DFT results

Within r2SCANh, Ba2 Cd1 Te3 [Pnma] is found to have a volume of 38.2 Å³ per atom. When it is measured, the volume is 37.20 Å³/atom (293 K, diffraction).
B2 FeSi was studied in DFT (r2SCAN), where its volume equals 10.1 Å³ per atom.
Within r2SCAN+rVV10, Cd1 Na2 S4 Sn1 [I-4] is found to have a volume of 25.9 Å³ per atom.
Cs3Cu4Hg(SO4)8 [P1] was studied in r2SCAN+U, where its volume equals 14.7 Å³ per atom.
Within DFT (r2SCAN), Cu6 Mg1 O8 [Fm-3m] is found to have a volume of 12.2 Å³ per atom.
rutile IrO2 was studied in r2SCAN+rVV10, where its volume equals 10.5 Å³ per atom. Measurements on it find a volume of 10.68 Å³/atom (diffraction).
Within hybrid DFT (HSE06), Al1 Cu1 O2 [I-42d] is found to have a volume of 11.0 Å³ per atom. In the lab, Al1 Cu1 O2 (R-3m) shows a volume of 10.04 Å³/atom (diffraction).
Within hybrid DFT (HSE06), Ba7 Ca1 N24 W8 [P1] is found to have a volume of 16.5 Å³ per atom.
SbSe2 [C2/m] was studied in r2SCAN+D4, where its volume equals 27.7 Å³ per atom.
GdRuO4 [C2/c] was studied in r2SCAN+rVV10, where its volume equals 12.2 Å³ per atom.
Within r2SCANh, PbMg8Cd3S12 [P1] is found to have a volume of 24.1 Å³ per atom.
LaRh2B2N [I4/mmm] was studied in DFT (r2SCAN), where its volume equals 12.6 Å³ per atom.
Within DFT (r2SCAN), Ag4 Au1 Pd4 [I4/mmm] is found to have a volume of 16.2 Å³ per atom.
Nb2 S1 Se2 [P21/m] was studied in r2SCAN+rVV10, where its volume equals 19.3 Å³ per atom.
C4 Nb3 Sc1 [Cmmm] was studied in DFT (r2SCAN), where its volume equals 11.4 Å³ per atom.
Within DFT (r2SCAN), Pd7 W1 [I4/mmm] is found to have a volume of 14.9 Å³ per atom.